At the r2SCAN+D4 level, LiBaB9O15 (R-3c) shows a cell volume per atom of 11.4 Å3/atom. Experimentally, it has a volume of 11.43 Å³/atom (diffraction).